DFT results

## Ga5In3N8 [Pm]
PBEsol results
average volume per atom: 12.8 Å^3/atom

## MoNb3O8 [C222], +1.5% uniaxial strain parallel to [001]
PBEsol results
average volume per atom: 11.5 Å^3/atom

## Ge3Si5 [Cm], +0.75% uniaxial strain parallel to [100]
GFN1-xTB (tight binding) results
average volume per atom: 22.9 Å^3/atom

## InCu2Tm [Fm-3m]
r²SCAN results
average volume per atom: 17.7 Å^3/atom
experiment: volume 17.25 Å³/atom (diffraction)

## Mn2Ti [P63/mmc], (0001) plane strained biaxially by -2.25%
r²SCAN results
average volume per atom: 12.1 Å^3/atom
experiment: unstrained Mn2Ti (P63/mmc): volume 13.38 Å³/atom (diffraction)

## MgAl2SnO6 [R32]
rigid-ion Morse (force field) results
average volume per atom: 9.6 Å^3/atom

## ZrSi [Cmmm]
PBE results
average volume per atom: 18.2 Å^3/atom
experiment: ZrSi (Cmcm): volume 17.49 Å³/atom (diffraction)

## hexagonal LaBr3
PET-OMat-S (machine-learned potential) results
average volume per atom: 32.3 Å^3/atom
experiment: volume 30.98 Å³/atom (diffraction)

## VTiO4 [Cm], (010) plane strained biaxially by -1.2%
PBE results
average volume per atom: 11.7 Å^3/atom

## NaCl-type ScSb
revTPSS results
average volume per atom: 24.9 Å^3/atom
experiment: volume 24.87 Å³/atom (diffraction)

## Nb3CN2 [C2/m], +2.4% uniaxial strain parallel to [001]
PET-MAD-S 1.6 (machine-learned potential) results
average volume per atom: 11.1 Å^3/atom

## TlCuSe2 [I-42d], (110) plane strained biaxially by -1.5%
LDA results
average volume per atom: 23.9 Å^3/atom
experiment: unstrained TlCuSe2 (I-42d): volume 24.81 Å³/atom (diffraction)

## InKP2S7 [C2], (001) plane strained biaxially by -2.25%
r²SCAN results
average volume per atom: 25.2 Å^3/atom
experiment: unstrained InKP2S7 (C2): volume 24.74 Å³/atom (diffraction)

## SnNCl [P3m1], -2% uniaxial strain parallel to [1-100]
PBE+D3 results
average volume per atom: 18.7 Å^3/atom

## α-alane (AlH3), -2% uniaxial strain parallel to [0001]
LDA results
average volume per atom: 7.7 Å^3/atom
experiment: unstrained AlH3 (Pnnm): volume 9.52 Å³/atom (293 K, diffraction)

## TiMg4SiO8 [P3m1]
revPBE results
average volume per atom: 11.7 Å^3/atom